Computed values

compound; space group; method; remark; volume per atom [Å3/atom]; experiment
RbSc(SeO3)2; P63mc; r²SCAN0; -; 16.6; volume = 16.57 Å³/atom (298 K, diffraction)
Er₂CdS₄; Fd3̄m, No. 227; vdW-DF2; -; 26.7; volume = 24.42 Å³/atom (diffraction)
europium(II) titanate; Pm3̄m, No. 221; HSEsol; -; 11.5; volume = 11.91 Å³/atom (diffraction)
CdI2-type cobaltous iodide; -; r²SCANh; -; 33.0; -
hexagonal gallium monosulfide; -; PET-MAD (a learned potential that was trained on r²SCAN), at its own relaxed structure and not DFT's; -; 22.2; volume = 21.57 Å³/atom (diffraction)
stage-1 rubidium graphite; -; revPBE; -; 14.1; -
Hg₇InS₆Cl₅; P1̄, No. 2; rev-vdW-DF2; -; 25.8; volume = 25.02 Å³/atom (293 K, diffraction)
rutile chromium(IV) oxide; P4₂/mnm, No. 136; vdW-DF3-opt2; -; 9.4; volume = 9.50 Å³/atom (diffraction)
half-Heusler ErPdSb; -; r²SCAN+rVV10; -; 22.8; -
SnP2S6; R3; LAK; -; 24.0; -
B1 hafnium(III) nitride; -; OFR2; -; 11.5; volume = 11.53 Å³/atom (diffraction)
demicheleite-(Br) (BiSBr); Pnma; PBE0; -; 30.3; volume = 26.00 Å³/atom (diffraction)
stannic fluoride; I4/mmm, No. 139; DFT-HSE06; -; 14.0; volume = 13.01 Å³/atom (diffraction)
green phase BaSm₂CuO₅; -; revPBE+D3; -; 14.5; volume = 14.42 Å³/atom (diffraction)
lithium strontium hexafluoroaluminate; P3̄1c, No. 163; DFT-r2SCAN; -; 12.7; -
CdSb; Pbca; BLYP; -; 33.1; volume = 28.46 Å³/atom (diffraction)
β-uranic oxide; -; DFT-r2SCAN; -; 15.4; UO3 (Pm-3m): volume = 17.82 Å³/atom (diffraction)
Li2PbGeS4; I-42m; DFT-PBEsol; -; 20.3; -
LiFePO4; Pnma; DFT-PBEsol; -; 10.2; volume = 10.40 Å³/atom (293 K, diffraction)
BaSn₅; P6/mmm, No. 191; DFT-PBEsol; -; 28.9; -
Re2O7; P212121; PBE0; it relaxed far from the starting structure; 16.3; volume = 14.38 Å³/atom (diffraction)
scheelite-type BaWO4; I41/a; BEEF-vdW; -; 17.7; -
lanthanum hexaboride; Pm3̄m, No. 221; DFT-r2SCAN; -; 10.2; volume = 10.26 Å³/atom (diffraction)
Mn₄Nb₂O₉; P3̄c1, No. 165; HSEsol; -; 11.3; volume = 10.96 Å³/atom (diffraction)
bcc Fe; Im-3m; PBE+D3; -; 11.1; volume = 11.64 Å³/atom (10 K, diffraction)
Sr₂SnSe₅; P2₁2₁2, No. 18; HSEsol; -; 26.4; volume = 26.99 Å³/atom (293 K, diffraction)
B1 rubidium iodide; -; DFT-PBE; -; 52.5; volume = 49.47 Å³/atom (diffraction)
BaZnF4; Cmc21; DFT-HSE06; -; 15.2; volume = 14.79 Å³/atom (10 K, diffraction)
Magnéli phase purple tungsten oxide; -; HSEsol; -; 12.9; volume = 13.16 Å³/atom (diffraction)
double perovskite cesium sodium iron chloride; Fm3̄m, No. 225; DFT-r2SCAN; -; 27.9; volume = 27.64 Å³/atom (300 K, diffraction)
rhombohedral tetraboron carbide; -; AM05; -; 7.3; -
chalcopyrite AgAlS2; I-42d; PBE+D3; -; 20.8; volume = 20.80 Å³/atom (diffraction)